First-principles data

Compound & Space group & Case & Theory & Remark & Calculated band gap [eV] & lab value \\
\hline
GaInPSb & P3m1, no. 156 & strained +2.25% in shear between [0001] and [1-100] & DFT (PBEsol) & - & 0.00 & - \\
MnTiF6 & Fm-3m & - & PBEsol+U & - & 3.16 & - \\
Cu2AgAl & P2/m, no. 10 & lattice fixed to that of NiAgCu2 & BLYP & - & 0.00 & - \\
Hf3ZrO8 & Pm & - & hybrid DFT (HSE06) & - & 4.78 & - \\
zinc nitride & C2/m, no. 12 & - & HSEsol & doubtful & 0.43 & Zn3N2 (Ia-3): optical gap 1.28 eV (film, optical transmission) \\
W4Nb2C3Si3 & P3m1 & - & hybrid DFT (HSE06) & - & 0.00 & - \\
Al4Ni & R-3m, no. 166 & - & hybrid DFT (HSE06) & - & 0.00 & - \\
NaBeAs & P63/mmc & - & DD-r2SCANH & - & 2.32 & - \\
AuCaRbS2 & Cmme, no. 67 & - & RS-DDH & - & 4.05 & - \\
kesterite silver zinc tin sulfide & - & - & DD-r2SCANH & - & 1.88 & - \\
Ca4SeSF4 & C2/m, no. 12 & - & DFT (r2SCAN) & - & 3.56 & - \\
In3MgO & Pm-3m, no. 221 & - & WC & - & 0.00 & - \\